DFT results

SnSe5 (space group C2/m) / r2SCAN (remark: doubtful: it includes the strain energy of another functional's geometry) / formation energy from the elements -0.10 eV atom⁻¹
WSi2C3 (space group Imm2), (010) surface, 19.1 Å film / PBEsol / vacuum work function 5.29 eV
UPb2TeO8 (space group P21/c), (001) surface, 4.0 Å film / LDA+U / E_vac − E_CBM 3.61 eV
FeB4 (space group P63/mmc), (10-10) surface, 9.9 Å film / PBEsol / calculated energy band gap 0.00 eV [measured: bulk FeB4 (Pnnm): band gap 0 eV (a metal, no gap)]
Al7N2As5 (space group Cm), Si substituting for As (site 3 of 3), 1 in 10 / r2SCAN (remark: doubtful) / total spin moment m_s of the cell 0.235 μ_B / maximum local spin moment 0.034 μ_B
Ta2Ru (space group Cmcm), neutral vacancy on the Ru sublattice, 36-atom cell, Ru-rich / r2SCAN+SOC (remark: doubtful: it includes the strain energy of another functional's geometry) / formation energy E_f 2.60 eV
V2Pd (space group Fd-3m) / LAK / electronic DOS in a window of about ±0.4 eV centered on the Fermi energy 0.878 states/eV per atom
K3BAs2 (space group C2/c), P replacing As, 1 in 8 / vdW-DF2 / calculated widest DOS gap near the Fermi level E_F 1.153 eV / calculated ε(lowest unoccupied) − ε(highest occupied) 1.153 eV
SnSe2, Cl substituting for Se in a sheet, 1 in 24 / PBEsol / ΔE_sub -0.87 eV
CsCuS (space group Cmcm), neutral vacancy on the Cu sublattice, 36-atom cell / HSE06 (remark: doubtful: the k-mesh, or the interpolation on it, may be too coarse) / calculated widest DOS gap near the Fermi level E_F 2.644 eV
Sc2Zr2BiAs (space group I4mm), neutral Zr-on-Sc antisite (9-fold site), 30-atom cell / mBEEF / electronic DOS in a window of about ±0.4 eV centered on the Fermi energy 0.802 states/eV per atom
Au4Ag3Sn2 (space group C2/m) / HSE06 / calculated energy band gap 0.00 eV
Y5Ag (space group P4/mmm), Ta replacing Y (site 1 of 3), 1 in 20 / r2SCAN / electronic DOS in a window of about ±0.4 eV centered on the Fermi energy 1.296 states/eV per atom
melilite-type Sr2CuSi2O7, Li replacing Cu, 1 in 4 / HSE06 (remark: doubtful: it includes the strain energy of another functional's geometry) / ΔE_sub -0.24 eV
Pt6Pd4Si5 (space group C2), Co replacing Pt (site 5 of 6), 1 in 12 / r2SCAN / ΔE_sub 0.90 eV
Ruddlesden–Popper Sr4Ti3O10, Zr replacing Sr (9-fold site), 12.5% Zr / r2SCAN (remark: doubtful: the moment doesn't fit the electron count, so bands are partly filled on this k-mesh) / total spin moment m_s of the cell 1.75 μ_B / maximum local spin moment 0.349 μ_B
ordered Ga0.25Al0.75N (space group P21), Ge replacing Ga, 1 in 4 / LDA (remark: doubtful: it includes the strain energy of another functional's geometry) / ΔE_sub 2.97 eV
In3Al2P3Sb2 (space group R3m), (11-20) surface, 6.3 Å film / HSE06 / valence band maximum below the vacuum level 5.41 eV
SrPb2F6 (space group Immm) / SevenNet-l3i5+D3(BJ) (machine-learned potential) / atomic volume 17.2 Å³ per atom
Cd3Hg3SeTe5 (space group Pmm2), neutral vacancy on the Cd sublattice (site 1 of 3), 24-atom cell, from the pure elements / r2SCAN / formation energy E_f 2.87 eV
Mg4IrZn (space group I4/m), Rh replacing Ir, 1 in 10 / mBEEF (remark: doubtful: it includes the strain energy of another functional's geometry) / ΔE_sub -0.30 eV
Cs2CaMnF6 (space group Fm-3m), neutral Ca antisite on the Cs site, 30-atom cell / HSE06 / calculated widest DOS gap near the Fermi level E_F 3.461 eV / calculated ε(lowest unoccupied) − ε(highest occupied) 1.111 eV / total spin moment m_s of the cell 14 μ_B / maximum local spin moment 4.650 μ_B
Hf2MoRu (space group P4/mmm), (110) surface, 6.8 Å film / HSE06 / electronic DOS in a window of about ±0.2 eV centered on the Fermi energy 0.811 states/eV per atom
Sc4CoPd2Zn (space group R-3m), neutral vacancy on the Sc sublattice (next to 1 Co, 4 Pd, 6 Sc and 3 Zn), 32-atom cell / PBEsol / electronic DOS in a window of about ±0.4 eV centered on the Fermi energy 0.627 states/eV per atom